{"formula": "ZrO2", "sg": "P42/nmc", "case": "-0.75% uniaxial strain along [110]", "xc": "PBEsol", "lattice parameter a [Å]": 3.575, "c [Å]": 5.185, "D_calc [g/cm^3]": 6.176, "mean nearest-neighbor separation [Å]": 2.071, "distance from zirconium to the closest atom in its first coordination shell [Å]": 2.071, "longest Zr–neighbour distance in the first coordination sphere [Å]": 2.071, "expt.": "unstrained ZrO2 (tetragonal, P42/nmc): a = 5.11 Å (face-centred fluorite-type cell), density 6.1 g/cm³"}
{"formula": "V₂C", "sg": "Fd-3m, No. 227", "xc": "PBEsol", "remark": "without LO-TO splitting", "ω_max(Γ) [cm-1]": 759}
{"formula": "elpasolite Cs₂LiLaCl₆", "sg": "Fm-3m, No. 225", "xc": "PBE", "D_calc [g/cm^3]": 3.252, "mean nearest-neighbor separation [Å]": 2.894, "lattice parameter a [Å]": 10.84, "average nearest-neighbor distance at the 6-coordinate La site [Å]": 2.781, "expt.": "a = 10.724 Å (elpasolite (cubic K2NaAlF6 type), powder X-ray diffraction); Cs2LiLaCl6 (elpasolite, Fm-3m): density 3.3 g/cm³ (single crystal, Ce-doped)"}
{"formula": "8H-ZnS", "case": "-2% equibiaxial strain in (0001)", "xc": "Stillinger-Weber (force field)", "volume [Å³ per atom]": 19.4, "expt.": "unstrained ZnS (8-layer polytype, P63mc): volume 19.71 Å³/atom (diffraction)"}
{"formula": "RuCo₂NiSi₈", "sg": "Cm, No. 8", "xc": "PBE", "lattice parameter a [Å]": 12.83, "lattice parameter b [Å]": 3.816, "c [Å]": 6.709, "D_calc [g/cm^3]": 5.149, "mean nearest-neighbor separation [Å]": 2.328, "conventional-cell β [°]": 99.42}
{"formula": "ZrW4N5", "sg": "I4/m", "xc": "optB88-vdW", "volume [Å³ per atom]": 11.0}
{"formula": "FePI", "sg": "Pmn2₁, No. 31", "case": "constrained to the FeAsI lattice", "xc": "PBEsol", "remark": "without LO-TO splitting", "ω_max(Γ) [cm-1]": 357}
{"formula": "Ir₂Si", "sg": "P6₃/mmc, No. 194", "case": "at a pressure of 20 GPa", "xc": "r2SCAN", "lattice parameter a [Å]": 4.097, "c [Å]": 5.323, "D_calc [g/cm^3]": 17.70, "mean nearest-neighbor separation [Å]": 2.464, "expt.": "Ir2Si (Pnma) at ambient pressure: density 17.066 g/cm³ (X-ray)"}
{"formula": "In₂AlP₃", "sg": "I-4m2, No. 119", "xc": "GFN1-xTB (tight binding)", "volume [Å³ per atom]": 24.6}
{"formula": "CuP₂BiSe₆", "sg": "P-31c, No. 163", "case": "+1.5% axial strain in the [11-20] direction", "xc": "MACE-MPA-0+D3(BJ) (machine-learned potential)", "volume [Å³ per atom]": 24.4, "expt.": "unstrained CuP2BiSe6 (P-31c): volume 24.57 Å³/atom (293 K, diffraction)"}
{"formula": "CaMnN₂", "sg": "P6₃/mmc, No. 194", "case": "AFM stacking of FM (10-10) layers", "xc": "rSCAN", "calculated band gap Eg [eV]": 0.80}
{"formula": "O3-NaRhO2", "sg": "R-3m", "case": "-0.75% biaxial strain in the (0001) plane", "xc": "PBEsol", "lattice parameter a [Å]": 3.098, "c [Å]": 15.34, "D_calc [g/cm^3]": 6.168, "mean nearest-neighbor separation [Å]": 2.132, "distance from sodium to the closest atom in its first coordination shell [Å]": 2.364, "longest Na–neighbour distance in the first coordination sphere [Å]": 2.364, "expt.": "unstrained NaRhO2 (R-3m): a = 3.097, c = 15.527 Å (diffraction)"}
{"formula": "NaFe3F10", "sg": "I-42m", "xc": "PBE+U", "volume [Å³ per atom]": 10.7}
{"formula": "SnGeSi₂O₈", "sg": "Cmm2, No. 35", "case": "-1% axial strain in the [100] direction", "xc": "PBE", "strain energy per atom [meV per atom]": 1.359, "uniaxial stress (tension positive) [GPa]": -4.071}
{"formula": "K2SnGeCl6", "sg": "Pm", "case": "+0.75% biaxial strain in the (100) plane", "xc": "r2SCAN", "remark": "doubtful", "orientationally averaged effective hole mass (harmonic average) [m_0]": 0.976}
{"formula": "Mg₃Sb₂", "sg": "P-3m1, No. 164", "case": "-0.8% axial strain in the [0001] direction", "xc": "LDA", "strain energy per atom [meV per atom]": 0.404, "uniaxial stress (tension positive) [GPa]": -0.625}
{"formula": "MnPtNi₂", "sg": "Pmm2, No. 25", "case": "+2% equibiaxial strain in (001)", "xc": "PBEsol", "mean density of states in a window of roughly ±0.2 eV centred on EF [states/eV per atom]": 1.035, "⟨vF⟩ [10⁵ m/s]": 2.466, "spin polarisation of the electronic states near the Fermi level [%]": -24.19, "largest local spin magnetic moment μ_spin [μB]": 3.539, "strain energy per atom [meV per atom]": 8.240, "average in-plane normal stress (+ tensile, − compressive) [GPa]": 5.603}
{"formula": "ordered NiGe₀.₂₅Si₀.₇₅", "sg": "Pm, No. 6", "case": "constrained to the Pt₄GeSi₃ lattice", "xc": "PBEsol", "mean density of states in a window of roughly ±0.2 eV centred on EF [states/eV per atom]": 0.364}
{"formula": "CdMgSSe", "sg": "P3m1, No. 156", "case": "+0.5% equibiaxial strain in (11-20)", "xc": "PBEsol", "orientationally averaged effective hole mass (harmonic average) [m_0]": 0.403, "strain energy per atom [meV per atom]": 0.274, "average in-plane normal stress (+ tensile, − compressive) [GPa]": 0.363}
{"formula": "CuSO₄", "sg": "F-43m, No. 216", "xc": "HSE06", "largest local spin magnetic moment μ_spin [μB]": 0.651, "expt.": "CuSO4 (Pnma): ordered moment 0.83 μB (for Cu, 4.2 K)"}
{"formula": "Sn9Si3O16", "sg": "C222", "xc": "r2SCAN", "remark": "doubtful", "electron effective mass m* [m_0]": 0.50}
{"formula": "PdCuSn₈", "sg": "C222, No. 21", "xc": "AM05", "volume [Å³ per atom]": 23.4}
{"formula": "KYTi2O6", "sg": "Amm2", "xc": "LDA", "calculated Eg^dir [eV]": 2.669}
{"formula": "hexagonal-diamond Ge", "sg": "P6₃/mmc, No. 194", "case": "+1.2% equibiaxial strain in (0001)", "xc": "PBEsol", "strain perpendicular to the (0001) plane [%]": -0.410}